monoclinic Al2TeSe2 (#9) | hybrid DFT (HSE06) | theoretical VBM–CBM gap 1.89 eV
Cd2Ge2AsP3 (C2) | r2SCAN's bands fitted to HSE06's (with spin-orbit coupling) | band gap used in the calculation (HSE06 with spin-orbit coupling) 1.34 eV
calcite-type VBO3 (R-3c) | r2SCAN+U, with HSE06's ε∞ | static k value 9.2
orthorhombic Pt3CoO6 (#65) | Boltzmann equation in the hybrid HSE06 | relative coherence contribution to the lattice thermal conductivity at room temperature (BTE, HSE06) 0.60 % | mean relative phonon linewidth at room temperature (BTE, HSE06) 1.04 %
Sc4O4SeS2 (Amm2), (102) surface | DFT (r2SCAN) (remark: may be polar) | E_surf 0.95 J/m²
tetragonal In3Rh4Sc (#139), (114) surface plane | r2SCAN+rVV10 | E_surf 1.72 J/m²
Ta6S (P-1) | DFT (r2SCAN) | volume 17.5 Å³ per atom [experiment: volume 17.26 Å³/atom (diffraction)]
rhombohedral Gd6TeO12 (#148) | HSE06, on the structure from r2SCAN, of the electrons alone, at long wavelengths | refractive index (RI) 1.960 | Δn 0.024
monoclinic HgCu2SiTe2Se2 (#5), temperature: 500 | Boltzmann equation in r2SCAN+rVV10 | lattice thermal conductivity (κ_xx + κ_yy + κ_zz)/3 at 500 K (r2SCAN, BTE) 0.87 W/(m·K) | worst-direction phonon thermal conductivity k_ph at 500 K (Boltzmann transport, r2SCAN) 0.69 W/(m·K) | r2SCAN Boltzmann-transport lattice thermal conductivity anisotropy (highest/lowest direction) at 500 K 1.41 | mean ratio of phonon line width to phonon frequency at 500 K (DFT-BTE, r2SCAN) 6.19 % | relative coherence contribution to the lattice thermal conductivity at 500 K (BTE, r2SCAN) 13.73 %
wolframite InTaO4 (P2/c), temperature: 300 | hybrid DFT (HSE06) | phonon thermal conductivity in the direction of highest conductivity at room temperature from HSE06 Boltzmann transport calculations 15.38 W/(m·K) | Tr(κ_L)/3 of the isotope-pure crystal at room temperature from the phonon Boltzmann equation with HSE06 12.17 W/(m·K) | four-phonon scattering fraction for heat-carrying phonons at room temperature (BTE, HSE06) 3.7 % | phonon MFP at 50% of cumulative κ_L at room temperature from the HSE06 Boltzmann transport equation 46.6 nm | a-axis lattice thermal conductivity at room temperature (BTE, HSE06) 12.06 W/(m·K) | HSE06 phonon thermal conductivity in the b direction at room temperature from Boltzmann transport theory 9.06 W/(m·K)
tetragonal ZnMgSi2P4 (#82), (100) surface plane | r2SCAN+rVV10 | E_surf 1.21 J/m²
MnGa4 (Im-3m) | DFT (r2SCAN) | volume 17.3 Å³ per atom
tetragonal ThBC (#91) | DFT (r2SCAN) | net magnetization 0.00 μB per atom
hexagonal GaNb4C2 (#194) | DFT (r2SCAN) | net magnetization 0.00 μB per atom
tetragonal SnCdTl2Te4 (#121) | HSEsol | volume 31.8 Å³ per atom [experiment: volume 32.02 Å³/atom (175 K, diffraction)]
ilmenite lithium metaniobate | r2SCANh | static k value 21.2 [experiment: LiNbO3 (R3c): static permittivity 28 (single crystal, along polar axis)]